Simulation summary

Within r2SCAN+rVV10, monoclinic HfPu2Ba4O10 (space group P21/c, #14) is found to have a density of 8.07 g/cm³, an energy above competing phases of 21 meV/atom and a cohesive energy of 6.44 eV/atom. Ni9Au2O13 (space group Cm) was studied in r2SCAN, where its net moment equals 0.00 μB/atom. tetragonal Pt54RhRu5Er20 (space group I4, #79) was studied in r2SCAN, where its density equals 18.00 g/cm³, its energy above competing phases equals 59 meV/atom and its states at Fermi level equals 0.73 per eV per atom. Within r2SCAN, trigonal Ir2Ti4B3C2 (space group P-3m1, #164) (spin polarisation off) is found to have a theoretical band gap of 0.00 eV. Within r2SCAN, cubic lead tungstate (space group P213, #198) is found to have a theoretical band gap of 4.96 eV. In experiments on PbWO4 (scheelite, I41/a), the band gap is 3.9 eV. Within r2SCAN+rVV10, tetragonal InMg2CuTe4 (space group I-4, #82) is found to have a shear modulus of 16 GPa and a Young's modulus of 44 GPa. The (11-20) surface of La6Rh5 (space group P-31c) was studied in r2SCAN, where its surface energy equals 0.95 J/m2. Within r2SCAN, monoclinic Pd6Fe (space group C2/m, #12) is found to have a largest atomic moment of 3.59 μB, a magnetisation of 0.62 T and a size of the spin polarisation at Fermi level of 61 %. triclinic AlGaZnTeSe3 (space group P1, #1) (start: HSE06) was studied in G₀W₀@HSE06, where its least direct gap by G0W0 from HSE06 equals 2.96 eV and its excess of the least direct gap over the band gap by G0W0 from HSE06 equals 0.00 eV. monoclinic RuZn2La3Sr3O12 (space group Cm, #8) was studied in r2SCAN, where its volume equals 13.9 Å³/atom. H in an interstitial position (H_i) in orthorhombic CoY3 (space group Pnma, #62) was studied in r2SCAN, where its binding energy of one added H atom equals 1.09 eV, its volume that one added H atom takes up equals 5.9 Å³ and its change of the cell's net moment with one H atom added equals 0.20 μB. Within r2SCAN, the (101) surface of InAlCl4 (space group Pnma) (remark: perhaps lowered by a distortion) is found to have a surface energy of 0.08 J/m2. Within r2SCAN, the (001) surface of tetragonal TiThO4 (space group I41/a, #88) is found to have a surface energy of 1.06 J/m2. Ti4Au2Al3 (space group I4/mmm) was studied in r2SCAN, where its density equals 7.47 g/cm³, its energy above competing phases equals 99 meV/atom, its cohesive energy equals 4.46 eV/atom and its states at Fermi level equals 0.68 per eV per atom. wurtzite-stannite copper zinc germanium sulfide was studied in r2SCAN, where its density equals 4.41 g/cm³, its energy above competing phases equals 6 meV/atom and its cohesive energy equals 3.68 eV/atom. In the lab, it shows a density of 4.35 g/cm³ (orthorhombic). rhombohedral Ce2TeI2 (space group R-3m, #166) was studied in r2SCAN+rVV10, where its elongation of the equilibrium shape equals 1, its flatness of the equilibrium shape equals 4.22, its share of the equilibrium shape on its main form of face equals 65 %, its mean surface energy of the equilibrium shape equals 0.23 J/m², its formation energy of a 5 nm particle equals -1.511 eV per atom and its sphericity of the equilibrium shape equals 0.67. Within r2SCAN, rhombohedral La3Se2F2 (space group R-3m, #166) is found to have a net moment of 0.00 μB/atom. Within HSE06, c-boron nitride is found to have an energy of formation of -1.29 eV/atom. In the lab, BN (F-43m) shows a formation enthalpy of -266.9 kJ/mol (powder, 298.15 K, fluorine bomb calorimetry). The (010) surface of Ni27Os2O30 (space group P-1) (on: cation) was studied in r2SCAN+U (remark: with the H2O split), where its adsorption energy of H2O on a metal or metalloid ion equals -1.79 eV and its adsorption energy of CO on a metal or metalloid ion less that of H2O equals 0.17 eV. Within HSE06, orthorhombic BeLiB5As (space group Cmce, #64) is found to have a theoretical least direct gap of 3.45 eV. orthorhombic Hf11N12 (space group Cmcm, #63) (spin polarisation off) was studied in r2SCAN, where its energy of formation equals -1.88 eV/atom. Within r2SCAN+rVV10, the (11-2) surface of triclinic Ga3InSe5 (space group P1, #1) is found to have a surface energy of 0.45 J/m2. Within r2SCAN+D4, the (001) surface of monoclinic La6N2H4As5 (space group C2/m, #12) is found to have a work function of 1.42 eV. CaY2O4 (space group Pnma) was studied in HSE06, where its theoretical band gap equals 5.32 eV.